DFT results

At the PBEsol level, CoPt₄Ni₃ (space group I4/mmm, No. 139) (at 4.5 GPa) shows a net magnetic moment μ of 0.7 μB/atom. According to r2SCAN, PuCl3 (space group P63/mmc) has a net magnetic moment μ of 1.2 μB/atom. At the PET-OMAD-S (machine-learned potential) level, PtPdLiGa (space group P4mm) (remark: doubtful: the cell is unstable against strain in DFT) shows an elastic stiffness constant C11 of 95.79 GPa, an elastic stiffness constant C12 of 169.2 GPa, an elastic stiffness constant C13 of 104.5 GPa, an elastic stiffness constant C33 of 193.0 GPa and an elastic stiffness constant C44 of 64.35 GPa. At the r2SCAN level, CsCaP (space group P4/nmm, No. 129) shows a calculated band gap Eg of 1.9 eV. At the AM05 level, MgSc2Ni (space group P4/mmm) shows a density of states within about 0.2 eV of the Fermi energy of 0.817 states/eV per atom and an average Fermi velocity of 3.814 10⁵ m/s. According to DSH, vacancy-ordered double perovskite Cs2PtCl6 (space group Fm-3m) (+0.8% uniaxial strain along [110]) has a calculated minimum direct band gap of 5.147 eV. In the lab, unstrained Cs2PtCl6 (Fm-3m) shows an optical gap of 2.16 eV (powder). At the LDA level, TiVPtS6 (space group Cm) (-2% biaxial strain in the (010) plane) shows a net magnetic moment μ of 0.1 μB/atom. According to HSE06, V2MoGe6 (space group C222) has a heat of formation of -0.2 eV per atom. At the r2SCAN level, MnAl₂ (space group P4/mmm, No. 123) (on the lattice of MnGa2) shows a density of states within about 0.2 eV of the Fermi energy of 0.432 states/eV per atom, an average Fermi velocity of 5.169 10⁵ m/s, a spin polarization ratio near the Fermi energy of -23.16 %, a modulus of rigidity (Hill average) of 71.24 GPa, a Hill-averaged Young's modulus of 168.7 GPa and an elastic stiffness constant C11 of 216.0 GPa. According to r2SCAN, KLaSn₂O₆ (space group P4/mmm, No. 123) (-1.2% uniaxial strain along [100]) has an electron effective mass of 0.24 m_0. According to PBEsol, Sr₃MnN₃ (space group Cmcm, No. 63) has a net magnetic moment μ of 0.0 μB/atom. According to PBEsol, MgSc₃N (space group Cmmm, No. 65) (remark: doubtful: the average over energy may be far from the value at the Fermi level itself, and can even change the other way) has a density of states within about 0.2 eV of the Fermi energy of 0.898 states/eV per atom. At the PBEsol level, LiIn₅S₄Se₄ (space group P4̄2m, No. 111) (+1% uniaxial strain along [110]) shows a volume per atom of 26 Å3/atom. At the PBEsol level, LuCuO₂ (space group P6₃/mmc, No. 194) shows a lowest zone-centre optic mode frequency (negative when imaginary) of 26.66 cm^-1, an ε∞ (isotropic average) of 5.202, a direction-averaged n(0) of 2.281 and a ne − no of -0.153. At the r2SCAN level, V2Re2STe7 (space group P3m1) shows a density of states within about 0.4 eV of the Fermi energy of 0.448 states/eV per atom, a spin polarization ratio near the Fermi energy of 57.80 % and a largest local magnetic moment (spin contribution) of 1.382 μB. According to HSEsol, Cu₂CdGeS₃Se (space group Cm, No. 8) has a volume per atom of 20 Å3/atom. At the PBEsol+SOC level, NaTbS2 (space group R-3m) shows a net magnetic moment μ of 1.5 μB/atom. At the PBEsol level, Ta4W3Ru (space group C2/m) shows a heat of formation of -0.2 eV per atom. According to PET-OMAD-S (machine-learned potential), Pd₂Ge₃ (space group P6₃/mmc, No. 194) has a heat of formation of -0.3 eV per atom. At the PBEsol level, Mg₂Co₂Ge (space group P4/mbm, No. 127) shows a lattice constant a of 5.882 angstrom, a c of 4.195 angstrom, a crystal density of 5.471 g/cm³ and a mean NN distance of 2.424 angstrom. According to r2SCAN, HgO (space group F-43m) has a heat of formation of -0.2 eV per atom. As measured, HgO (red, Pnma) has a formation enthalpy of -90.71 kJ/mol (298 K). At the HSE06 level, Mg2SiS4 (space group P-3m1) shows a calculated minimum direct band gap of 3.369 eV and a median optical transition energy of 8.308 eV. According to PET-OMat-S (machine-learned potential), CrPd₁₂ (space group Im3̄, No. 204) (remark: not the ground state) has a lowest zone-centre optic mode frequency (negative when imaginary) of 79.77 cm^-1. At the PET-OMat-S (machine-learned potential) level, Pd6MnNiS8 (space group P2/m) (+0.5% uniaxial strain along [100]) shows a volume per atom of 17 Å3/atom. At the HSE06+D3(BJ) level, In2Ga4Te3S3 (space group Cm) (+6.75% shear strain between [010] and [001]) shows a calculated minimum direct band gap of 1.841 eV. According to optB88-vdW, TlGaF6 (space group R-3) (+1.5% biaxial strain in the (0001) plane) has a calculated minimum direct band gap of 2.853 eV. According to r2SCAN, CdSc2SnO6 (space group R3) (-1% uniaxial strain along [0001]) has a calculated minimum direct band gap of 3.321 eV. According to PBEsol+D3, Zn2SSe (space group R3m) (at 3 GPa) has an electron effective mass of 0.14 m_0. According to HSEsol, WRu5Al4 (space group P4/mmm) has a volume per atom of 13 Å3/atom. According to MACE-MPA-0 (machine-learned potential), La₄AlSiNO₈ (space group P2₁/c, No. 14) has a heat of formation of -3.3 eV per atom. At the OFR2 level, TaIrNi2 (space group P4/mmm) (on the lattice of TaCoNi2) shows a calculated band gap Eg of 0.0 eV. At the r2SCAN+rVV10 level, silicon tetrachloride (SiCl₄) (space group I4̄3m, No. 217) (at 0.5 GPa) shows a calculated band gap Eg of 6.2 eV.